Simulation summary

Formula  Space group  Case  Functional  Remark  Result  lab value
Pd7Ga3  C2/m  -3% biaxial (001) strain at constant perpendicular cell length  r²SCAN  -  calculated Eg 0.0 eV  -
HgZn3S4  P-4m2  +2.4% biaxial strain in the (001) plane  PBEsol  -  strain energy 5.414 meV per atom; mean in-plane stress σ∥ (positive = tensile) 1.723 GPa  -
L10 NiFe  P4/mmm  -  revPBE  -  volume per atom 12 Å³ per atom  volume 11.49 Å³/atom (diffraction)
CsAu  Pm-3m  -  LDA  doubtful  ⟨ε∞⟩ 7.131; n_avg (long-wavelength limit, mean over directions) 2.671  -
ordered KBeAs0.5Sb0.5  P-6m2  -  PBE0@PBE  -  calculated Eg 1.8 eV  -
RuIr  R-3m  -  optB88-vdW  -  volume per atom 14 Å³ per atom  -
In2B4Sb3P3  Amm2  -  PBE+D3(BJ)  -  mass per unit volume 5.040 g/cc; average nearest-neighbor distance ⟨dNN⟩ 2.112 Å; a 5.840 Å; cell parameter along the b axis 3.257 Å; unit-cell parameter c 25.33 Å; average distance from the Sb site to the atoms in its nearest-neighbour shell 2.183 Å  -
ordered Hf0.25Zr0.5Ti0.25O2  P2  -  PBE  doubtful  hole eff. mass (directional harmonic avg.) 2.982 mₑ  -
CoSO4F  C2/c  -  PBE+U  -  volume per atom 12 Å³ per atom  -
ordered In0.75Al0.25P  Cm  -  r²SCAN  -  hole eff. mass (directional harmonic avg.) 0.245 mₑ  -
ordered Al0.75Ga0.25N  Pm-3m  -  PET-OMat-S (machine-learned potential)  without LO-TO splitting  highest Γ-point phonon frequency 658 cm⁻¹  -
TiO2  P42/nmc  -  PBE  doubtful  volume per atom 10 Å³ per atom  TiO2 (P42/mnm): volume 10.39 Å³/atom (300 K, diffraction)
Fe2Co3Ni3  P4mm  -  PBE  -  net spin moment 1.5 μB/atom  -
ordered In0.75Ga0.25P0.25Sb0.75  Pmm2  -  r2SCAN+D3(BJ)-ATM  -  volume per atom 31 Å³ per atom  -
Ta3SbS10  P4mm  -  PBEsol  -  mass per unit volume 3.127 g/cc; average nearest-neighbor distance ⟨dNN⟩ 2.316 Å; a 6.374 Å; unit-cell parameter c 12.88 Å; ⟨d⟩ from the S site to its 2 NNs 2.412 Å  -
Ba2ZrVS6  P-3m1  on the lattice of Sr2ZrVS6  optB86b-vdW  -  net spin moment 0.0 μB/atom  -